How well do first-principles methods describe avogadrite (KBF4) (Pnma)?

Volume
- measured: 13.97 Å³/atom (diffraction)
- calculated, HSE06: 14.31 Å³/atom
- calculated, PBEsol: 13.83 Å³/atom
- calculated, PET-MAD-S 1.6 (machine-learned potential): 13.36 Å³/atom
- calculated, PET-MAD-S 1.6+D3(BJ) (machine-learned potential): 13.11 Å³/atom
- calculated, r²SCAN+rVV10: 12.93 Å³/atom
- calculated, r2SCAN: 13.42 Å³/atom

Density
- measured: 2.498 g/cm³ (orthorhombic, 293 K)
- measured: 2.505 g/cm³ (293 K)
- measured: 2.55 g/cm³ (298 K)
- calculated, HSE06: 2.435 g/cm³
- calculated, r2SCAN: 2.6 g/cm³
- calculated, r²SCAN+rVV10: 2.69 g/cm³

Formation energy
- measured: -451.6 kcal/mol, or -3.264 eV/atom (formation enthalpy, 298 K, solution calorimetry)
- calculated, PBEsol: -3.052 eV/atom
- calculated, r2SCAN: -3.254 eV/atom
- calculated, r²SCAN+rVV10: -3.286 eV/atom
- calculated, PET-MAD-S 1.6 (machine-learned potential): -3.281 eV/atom
- calculated, HSE06: -3.173 eV/atom
- calculated, PET-MAD-S 1.6+D3(BJ) (machine-learned potential): -3.299 eV/atom